DFT results

| Formula | Space group | Case | Functional | Result | observed |
|---|---|---|---|---|---|
| Al4BAs5 | R3m, No. 160 | - | DFT-r2SCAN | a 3.901 Å; cell length c 48.12 Å; calculated density 3.875 g cm⁻³; average nearest-neighbour interatomic distance 2.342 Å | - |
| NiSiO3 | R-3, No. 148 | -0.75% [0001] uniaxial strain | DFT-HSE06 | a 4.709 Å; cell length c 13.52 Å; calculated density 5.172 g cm⁻³; average nearest-neighbour interatomic distance 1.806 Å; min. Si–1NN distance 1.758 Å; maximum first-shell bond length around silicon 1.816 Å | - |
| Cs2NaAsBr6 | Fm-3m, No. 225 | - | DFT-HSE06 | a 11.19 Å; calculated density 3.995 g cm⁻³; average nearest-neighbour interatomic distance 2.939 Å; average distance from Br to its 2 nearest neighbors 2.798 Å | - |
| CrSi2 | I4/mmm, No. 139 | - | DFT-r2SCAN | a 3.054 Å; cell length c 7.471 Å; calculated density 5.157 g cm⁻³; average nearest-neighbour interatomic distance 2.446 Å | CrSi2 (hexagonal, P6222): density = 4980 kg/m³ |
| MgY3N | Pm-3m, No. 221 | - | DFT-PBEsol | a 4.823 Å; calculated density 4.515 g cm⁻³; average nearest-neighbour interatomic distance 2.611 Å | - |
| ordered Ge0.125Si0.875 | I-42m, No. 121 | +1% (001) biaxial strain | DFT-r2SCAN | a 5.520 Å; cell length c 10.85 Å; calculated density 2.705 g cm⁻³; average nearest-neighbour interatomic distance 2.369 Å; min. Ge–1NN distance 2.407 Å; maximum first-shell bond length around germanium 2.407 Å | - |
| Ag2HgGeS3Te | Cm, No. 8 | +3% (001) biaxial strain | DFT-r2SCAN | a 8.592 Å; lattice parameter b 8.284 Å; cell length c 7.067 Å; calculated density 5.817 g cm⁻³; average nearest-neighbour interatomic distance 2.411 Å; min. Hg–1NN distance 2.634 Å | - |
| Ba2AuP | Fm-3m, No. 225 | - | DFT-r2SCAN | a 7.877 Å; calculated density 6.831 g cm⁻³; average nearest-neighbour interatomic distance 3.411 Å; shortest distance between gold and a neighbouring atom 3.411 Å | - |
| SeO2 | C2/c, No. 15 | - | rVV10 | a 6.755 Å; lattice parameter b 5.504 Å; cell length c 5.118 Å; calculated density 3.933 g cm⁻³; average nearest-neighbour interatomic distance 1.781 Å; conventional unit cell angle β 99.96 degrees | SeO2 (downeyite, P42/mbc): density = 4.161 g/cm³ (X-ray) |
| Mg2In3GaO8 | R-3m, No. 166 | - | DFT-r2SCAN | a 6.253 Å; cell length c 15.11 Å; calculated density 5.753 g cm⁻³; average nearest-neighbour interatomic distance 2.043 Å; min. O–1NN distance 1.963 Å; maximum first-shell bond length around oxygen 2.178 Å | - |
| YRhPb | P4/nmm, No. 129 | - | DFT-r2SCAN | a 4.467 Å; cell length c 6.978 Å; calculated density 9.516 g cm⁻³; average nearest-neighbour interatomic distance 2.878 Å; average distance from Pb to its 4 nearest neighbors 2.844 Å | - |
| Ti5VNiPd | Pmm2, No. 25 | +3% (100) biaxial strain | DFT-r2SCAN | a 4.822 Å; lattice parameter b 5.110 Å; cell length c 5.036 Å; calculated density 6.095 g cm⁻³; average nearest-neighbour interatomic distance 2.510 Å; min. Ti–1NN distance 2.385 Å | - |
| CdSiPAs | I212121, No. 24 | - | DFT-r2SCAN | a 5.763 Å; lattice parameter b 5.843 Å; cell length c 10.71 Å; calculated density 4.537 g cm⁻³; average nearest-neighbour interatomic distance 2.368 Å | - |
| spinel ZnGa2O4 | Fd-3m | -1.5% uniaxial strain along [111] | DFT-r2SCAN | a 8.308 Å; calculated density 6.229 g cm⁻³; average nearest-neighbour interatomic distance 1.969 Å; min. Ga–1NN distance 1.983 Å; maximum first-shell bond length around gallium 1.991 Å; mean strain normal to the load axis 0.386 % | unstrained ZnGa2O4 (spinel, Fd-3m): a = 8.331 Å (single crystal), density = 6.08 g/cm³ (X-ray density) |
| CuSn2As3 | Cc | - | DFT-r2SCAN | a 7.213 Å; lattice parameter b 12.49 Å; cell length c 7.231 Å; calculated density 5.692 g cm⁻³; average nearest-neighbour interatomic distance 2.458 Å; conventional unit cell angle β 109.6 degrees | - |
| Ni3Cu | R-3m, No. 166 | - | DFT-r2SCAN | a 2.472 Å; cell length c 24.30 Å; calculated density 9.278 g cm⁻³; average nearest-neighbour interatomic distance 2.453 Å; average distance from Cu to its 12 nearest neighbors 2.491 Å | - |
| Au4Ag | C2/m, No. 12 | - | DFT-r2SCAN | a 5.074 Å; lattice parameter b 14.51 Å; cell length c 2.878 Å; calculated density 17.02 g cm⁻³; average nearest-neighbour interatomic distance 2.875 Å; average distance from Au to its 12 nearest neighbors 2.915 Å | - |
| YPdZnSi2 | I-4m2, No. 119 | - | DFT-r2SCAN | a 4.024 Å; cell length c 10.37 Å; calculated density 6.266 g cm⁻³; average nearest-neighbour interatomic distance 2.531 Å | - |
| RaHfO3 | Pm-3m, No. 221 | - | DFT-r2SCAN | a 4.218 Å; calculated density 10.01 g cm⁻³; average nearest-neighbour interatomic distance 2.284 Å | - |
| BaLa2ZnSe5 | I4/mcm, No. 140 | - | DFT-HSE06 | a 8.296 Å; cell length c 14.32 Å; calculated density 5.898 g cm⁻³; average nearest-neighbour interatomic distance 2.736 Å | - |
| LiC2HO2 | P-1, No. 2 | +1.5% [100] uniaxial strain | DFT-r2SCAN | a 3.374 Å; lattice parameter b 4.924 Å; cell length c 7.413 Å; calculated density 1.806 g cm⁻³; average nearest-neighbour interatomic distance 1.315 Å; min. Li–1NN distance 1.933 Å | LiC2HO2 (P-1): a = 3.339, b = 4.93, c = 7.474 Å (120 K, X-ray diffraction, on the paper's own axes) |
| WSTe | R3m, No. 160 | 3 GPa | r2SCAN+D3(BJ) | a 3.317 Å; cell length c 19.16 Å; calculated density 9.372 g cm⁻³; average nearest-neighbour interatomic distance 2.510 Å; min. Te–1NN distance 2.699 Å; maximum first-shell bond length around tellurium 2.699 Å | - |
| Ga2O3 | R3m, No. 160 | -0.5% (0001) biaxial strain | DFT-r2SCAN | a 3.135 Å; cell length c 17.96 Å; calculated density 6.105 g cm⁻³; average nearest-neighbour interatomic distance 1.942 Å; min. O–1NN distance 1.811 Å; maximum first-shell bond length around oxygen 2.065 Å | unstrained Ga2O3 (hexagonal): density = 6440 kg/m³, or 6.44 g/cm³ |
| SrZn2Al2 | Fmmm, No. 69 | - | DFT-r2SCAN | a 6.017 Å; lattice parameter b 6.024 Å; cell length c 11.23 Å; calculated density 4.444 g cm⁻³; average nearest-neighbour interatomic distance 2.723 Å; average distance from Zn to its 5 nearest neighbors 2.608 Å | - |
| wurtzite ZnSe | P63mc, No. 186 | 4 GPa | DFT-PBEsol | a 3.906 Å; cell length c 6.430 Å; calculated density 5.644 g cm⁻³; average nearest-neighbour interatomic distance 2.398 Å; min. Zn–1NN distance 2.398 Å; maximum first-shell bond length around zinc 2.400 Å | ZnSe (wurtzite, P63mc) at ambient pressure: a = 3.98, c = 6.53 Å, density = 5.26 g/cm³ (300 K) |
| Ca3N2 | C2/m | - | DFT-r2SCAN | a 14.87 Å; lattice parameter b 3.777 Å; cell length c 9.300 Å; calculated density 2.876 g cm⁻³; average nearest-neighbour interatomic distance 2.380 Å; conventional unit cell angle β 100.5 degrees | Ca3N2 (β, pseudohexagonal): density = 2.67 g/cm³ (theoretical density) |
| GaAl3N3P | Cm | -3% biaxial strain in the (010) plane | DFT-r2SCAN | a 11.80 Å; lattice parameter b 3.381 Å; cell length c 5.566 Å; calculated density 3.756 g cm⁻³; average nearest-neighbour interatomic distance 1.940 Å; min. P–1NN distance 2.175 Å | - |
| SrIr2B2 | Fddd, No. 70 | - | DFT-r2SCAN | a 6.064 Å; lattice parameter b 9.418 Å; cell length c 10.71 Å; calculated density 10.72 g cm⁻³; average nearest-neighbour interatomic distance 2.299 Å | a = 6.027 Å (axes reordered to a<b<c, on the paper's own axes) |
| BeTe | P42/mnm, No. 136 | - | DFT-r2SCAN | a 6.883 Å; cell length c 4.012 Å; calculated density 4.774 g cm⁻³; average nearest-neighbour interatomic distance 2.428 Å | BeTe (F-43m): density = 5.09 g/cm³ |
| V3Ni2 | I4/mmm | - | DFT-r2SCAN | a 2.501 Å; cell length c 19.07 Å; calculated density 7.526 g cm⁻³; average nearest-neighbour interatomic distance 2.501 Å; min. Ni–1NN distance 2.501 Å; maximum first-shell bond length around nickel 2.580 Å | - |
| LiGaSeS | I212121, No. 24 | -1.5% (001) biaxial strain | DFT-r2SCAN | a 5.572 Å; lattice parameter b 5.700 Å; cell length c 10.74 Å; calculated density 3.656 g cm⁻³; average nearest-neighbour interatomic distance 2.353 Å; maximum first-shell bond length around sulfur 2.423 Å | - |
| Ga2Al5As2Sb5 | R3m, No. 160 | - | DFT-r2SCAN | a 4.260 Å; cell length c 73.13 Å; calculated density 4.477 g cm⁻³; average nearest-neighbour interatomic distance 2.576 Å | - |